First-principles data

Q: What does r2SCAN meta-GGA give for tetragonal MoPt2Zn [P4/mmm]?
A: The density is 15.61 g/cc, the average nearest-neighbour interatomic distance is 2.724 Å, the a-axis lattice constant is 2.768 Å, the c-axis length is 7.659 Å and the average Pt-site bond length (12 nearest neighbors) is 2.748 Å.

Q: What does r2SCAN meta-GGA give for monoclinic ordered K1.5Rb0.5PdO2 [Cm]?
A: The density is 4.801 g/cc, the average nearest-neighbour interatomic distance is 2.336 Å, the a-axis lattice constant is 9.216 Å, the cell parameter along the b axis is 6.088 Å, the c-axis length is 6.294 Å and the β (conventional cell) is 110.0 degrees.

Q: What does r2SCAN meta-GGA give for wolframite indium orthoniobate?
A: The density is 6.218 g/cc, the average nearest-neighbour interatomic distance is 1.955 Å, the a-axis lattice constant is 4.858 Å, the cell parameter along the b axis is 5.798 Å, the c-axis length is 5.153 Å and the β (conventional cell) is 91.02 degrees.
Experiment gives InNbO4 (P2/c) a = 4.843, b = 5.771, c = 5.149 Å (powder X-ray diffraction at ambient conditions, on the paper's own axes).

Task: estimate the r2SCAN meta-GGA result for tetragonal Ta4ZrRh [P4/mmm].
Answer: density 14.13 g/cc, average nearest-neighbour interatomic distance 2.831 Å, a-axis lattice constant 3.269 Å, c-axis length 10.09 Å and mean distance between the Ta site and its first-shell neighbors 2.991 Å